Computed values

When the (100) surface of Na2ZnPH [P21/m] (12.0 Å film) is calculated with LDA, the calculated energy gap is 1.0 eV. We ran HSE06 on cubic AlCuNiZr(1 1 0) surface [F$\bar{4}$3m] (t$_{film}$ = 8.6 Å) and found that its calculated energy gap is 0.0 eV. When trigonal Al$_{2}$In$_{2}$NP$_{3}$ [P3m1] is calculated with mTASK (remark: doubtful: so small a gap may close between the k-points), the calculated energy gap is 0.1 eV. When tetragonal AgMn$_{2}$Hf$_{3}$(1 1 0) surface [P4/mmm] (t$_{film}$ = 6.6 Å) is calculated with PBEsol+DMFT, the calculated energy gap is 0.0 eV. We ran HSE06+D3 on rhombohedral ordered Hf$_{0.75}$Zr$_{0.25}$S$_{2}$ [R$\bar{3}$m] and found that its calculated energy gap is 1.8 eV. When a sheet of NbMoS2Se2 [C2/m] (2 layers) is calculated with HSE06+D3(BJ), the calculated energy gap is 0.0 eV. When the (100) surface of Nb2WTiO8 [Cmmm] (6.8 Å film) is calculated with HSEsol, the calculated energy gap is 0.0 eV. When tetragonal Zn$_{6}$Ni$_{3}$FeV$_{2}$ [I4mm] is calculated with PBEsol+DMFT, the calculated energy gap is 0.0 eV. We ran AM05 on orthorhombic In$_{5}$Hf$_{6}$Sb(0 1 0) surface [Cmmm] (t$_{film}$ = 13.2 Å) and found that its calculated energy gap is 0.0 eV. We ran HSE12s on monoclinic BiCaS$_{2}$Br(1 1 0) surface [C2/m] (t$_{film}$ = 7.7 Å) and found that its calculated energy gap is 2.9 eV. When rhombohedral Sc$_{2}$SbS(11$\bar{2}$0) surface [R3m] (t$_{film}$ = 5.6 Å) is calculated with HSEsol, the calculated energy gap is 0.0 eV. We ran PBEsol+SOC on the (110) surface of TiFe2Ga [Fm-3m] (8.1 Å film) (remark: doubtful) and found that its calculated energy gap is 0.0 eV. When tetragonal Al$_{3}$Ru$_{4}$Mo [I4/mmm] is calculated with HSE06, the calculated energy gap is 0.0 eV. We ran HSE06 on monoclinic wolframite-type WCuO$_{4}$ (remark: not the ground state) and found that its calculated energy gap is 3.1 eV. Experiment gives WCuO4 (triclinic, wolframite-related, P-1) a band gap of 2.3 eV (300 K, optical absorption). We ran HSE06 on the (10-10) surface of Ta2Co3Si [P63/mmc] (12.5 Å film) and found that its calculated energy gap is 0.0 eV. We ran r2SCAN+D3(BJ)-ATM on the (11-20) surface of MgCu2Se2 [R-3m] (11.7 Å film) and found that its calculated energy gap is 1.0 eV.